We ran HSE06 hybrid DFT on Ca4Pd3PtZn2 (C2, no. 5) and found that its density of states within about 0.2 eV of the Fermi level is 0.324 states/eV per atom.
When Fe7Pd (I4/mmm, no. 139) is calculated with N12, the density of states within about 0.2 eV of the Fermi level is 0.904 states/eV per atom, the spin polarisation near the Fermi level is -34.28 % and the largest spin moment on one atom is 2.590 μB.
We ran r2SCAN meta-GGA on CuIr3Ni2 (P4mm, no. 99) and found that its density of states within about 0.2 eV of the Fermi level is 1.331 states/eV per atom.
We ran HSE06 hybrid DFT on AgCu5 (R32) (on the lattice of RhCu5) and found that its density of states within about 0.2 eV of the Fermi level is 0.243 states/eV per atom.
When iron platinum (FePt) (Amm2, no. 38) is calculated with r2SCAN meta-GGA, the density of states within about 0.2 eV of the Fermi level is 0.565 states/eV per atom, the spin polarisation near the Fermi level is -46.70 % and the largest spin moment on one atom is 3.220 μB. Experimentally, FePt (P4/mmm) has an ordered moment of 2.8 μB (for Fe).
We ran DFT-LDA on Fe3CoS6 (R-3) and found that its density of states within about 0.2 eV of the Fermi level is 1.041 states/eV per atom, its spin polarisation near the Fermi level is -30.10 % and its largest spin moment on one atom is 0.568 μB.
When In3Te (Imm2) is calculated with r2SCAN+SOC, the density of states within about 0.2 eV of the Fermi level is 0.344 states/eV per atom and the mean Fermi velocity is 8.938 10⁵ m/s.
We ran DFT (PBEsol) on scandium digermanide (ScGe2) (Cmcm, no. 63) (-0.8% biaxial strain in the (001) plane) and found that its density of states within about 0.2 eV of the Fermi level is 0.372 states/eV per atom, its energy relative to the unstrained cell is 1.227 meV/atom and its mean in-plane stress, positive in tension is -1.413 GPa.
When Al3Ba2In5 (P-4m2, no. 115) (at 2 GPa) is calculated with DFT (PBEsol), the density of states within about 0.2 eV of the Fermi level is 0.258 states/eV per atom.
We ran r2SCAN+D3(BJ) on Pt3S3Se2Te (P3m1, no. 156) (-3% biaxial strain in the (0001) plane) and found that its density of states within about 0.2 eV of the Fermi level is 0.098 states/eV per atom, its energy relative to the unstrained cell is 20.31 meV/atom and its mean in-plane stress, positive in tension is -5.276 GPa.
When BiCaCu (F-43m, no. 216) is calculated with DFT (PBEsol), the density of states within about 0.2 eV of the Fermi level is 0.074 states/eV per atom, the shear modulus (Hill average) is 34.27 GPa, the Young's modulus (Hill average) is 85.07 GPa, the energy relative to the P63/mmc structure is -4.77 meV/atom, the Poisson's ratio (Hill average) is 0.241 and the longitudinal speed of sound in a polycrystal is 3.711 km/s.
When barium digermanide (BaGe2) (P-3m1, no. 164) is calculated with DFT (PBEsol), the density of states within about 0.2 eV of the Fermi level is 0.163 states/eV per atom and the mean Fermi velocity is 4.413 10⁵ m/s.